Computed values

crystal	symmetry	case	functional	average volume per atom [Å3/atom]	observed
Ti2MoSeTe5	Cm, monoclinic	-	rVV10	26.7	-
rutile HfO2	P42/mnm	-	rev-vdW-DF2	12.4	HfO2 (P21/c): volume 11.53 Å³/atom (diffraction)
MgLi2SiS2Se2	C2, monoclinic	-	PET-MAD-S 1.6 (machine-learned potential)	21.6	-
Mg2Ge3ZnS6	P2/m	at 6 GPa	DFT (PBEsol)	16.8	-
AgAlS2	Ama2, orthorhombic	-	DFT (PBEsol)	20.8	AgAlS2 (P3m1): volume 18.14 Å³/atom (diffraction)
NiPdIn2	Pmm2, orthorhombic	biaxial ε∥ = -1%, (001) plane	r²SCAN+rVV10	15.9	-
Bi2Al2Te3S3	Pm, monoclinic	-	r²SCAN+rVV10	26.9	-
RuCoIr6	P4/mmm	at 2.5 GPa	r2SCAN meta-GGA	13.6	-
Nb2CrMn	Fm-3m, cubic	-	DFT (PBEsol)	14.1	-
Zn3MnO4	Pmmm, orthorhombic	-	DFT (PBEsol)	9.9	-
La2Cr2C3	C2/m, monoclinic	-	DFT (PBEsol)	14.7	-
NiAlGe	F-43m, cubic	-	DFT (PBEsol)	14.5	-
Mg3Y2LuN3O3	C2/m, monoclinic	-	DFT (PBEsol)	12.3	-
Ti4PtNiAl6	Imm2, orthorhombic	-	MACE-MPA-0 (machine-learned potential)	15.2	-
Ta7W5	Cmmm, orthorhombic	-	r2SCAN meta-GGA	17.1	-
Au4ZrS4	I-42m	-	r2SCAN meta-GGA	22.6	-